First-principles data

crystal; space group; system; theory; remark; top zone-centre optical mode [cm^-1]; measured
HfVNbN₃; I4mm; -; DFT-PBEsol; without LO-TO splitting; 703; -
AlB2-type hafnium diboride; P6/mmm; -; DFT (LDA); without LO-TO splitting; 830; -
Mo2RuCu; P4mm; -; PET-OMat-S (machine-learned potential); without LO-TO splitting; 218; -
B1 magnesium oxide; -; at a pressure of 1.5 GPa; DFT-PBEsol; without LO-TO splitting; 395; MgO (rocksalt, Fm-3m) at ambient pressure: highest zone-centre phonon 396.5 cm⁻¹ (single crystal, 295 K, infrared reflectance)
TiTaNbC3; I4mm; -; DFT-PBEsol; without LO-TO splitting; 700; -
RhAl₃; P6̄m2; -; DFT-PBEsol; without LO-TO splitting; 351; -
α-GeTe; R3m; +3% biaxial strain in the (11-20) plane; CHGNet 0.3.0 (machine-learned potential); "doubtful; without LO-TO splitting"; 83; unstrained GeTe (rhombohedral, R3m): highest zone-centre phonon 123 cm⁻¹ (A1 mode, Raman)
wurtzite AlN; P63mc; +1% uniaxial strain along [11-20]; DFT-PBEsol; without LO-TO splitting; 713; AlN (F-43m): highest zone-centre phonon 646 cm⁻¹ (film, infrared spectroscopic ellipsometry)
BaAlSiH; P3m1; -; PET-OMAD-S (machine-learned potential); without LO-TO splitting; 1212; -
Al3AsSb2; P3m1; -1.5% uniaxial strain along [0001]; DFT-PBEsol; without LO-TO splitting; 359; -
MgZn₂S₃; P3m1; -; DFT-PBEsol; without LO-TO splitting; 379; -
InGa2AlAs4; I-42m; -; DFT-PBEsol; without LO-TO splitting; 362; -
TiMo₃; Cmmm; -; DFT-r2SCAN; without LO-TO splitting; 256; -
SrGaSnH; P3m1; (0001) in-plane biaxial strain of +0.8%; MACE-MPA-0 (machine-learned potential); without LO-TO splitting; 1137; -
ScInYN3; P3m1; -; PET-OMAD-S (machine-learned potential); without LO-TO splitting; 599; -
Zn₂HgSSe₂; I4̄m2; -; DFT-PBEsol; without LO-TO splitting; 279; -
WVC; I4̄m2; -; DFT-r2SCAN; without LO-TO splitting; 835; -
zinc-blende cadmium selenide; F4̄3m; (001) in-plane biaxial strain of +2.4%; DFT-PBEsol; without LO-TO splitting; 166; unstrained CdSe (zincblende, F-43m): zone-centre TO phonon 169 cm⁻¹ (300 K)
TlYS2; R-3m; -; PET-OMAD-S (machine-learned potential); without LO-TO splitting; 265; -
wurtzite zinc sulfide; -; (0001) in-plane biaxial strain of +1.5%; DFT (LDA); without LO-TO splitting; 344; unstrained ZnS (F-43m): highest zone-centre phonon 277.5 cm⁻¹ (16 K, Raman scattering)
NaN3; R-3m; -; PET-OMAD-S (machine-learned potential); without LO-TO splitting; 2196; -
B1 zirconium carbide; -; at a pressure of 1.5 GPa; DFT-PBEsol; without LO-TO splitting; 447; ZrC (Fm-3m) at ambient pressure: zone-centre TO phonon 13 THz (zone-centre optical mode, TO and LO not distinguished)
Si₂GeSn; Pmm2; (001) in-plane biaxial strain of +1.5%; PET-OMAD-S (machine-learned potential); without LO-TO splitting; 437; -
NiAsSe; P213; -; PET-OMAD-S (machine-learned potential); without LO-TO splitting; 245; -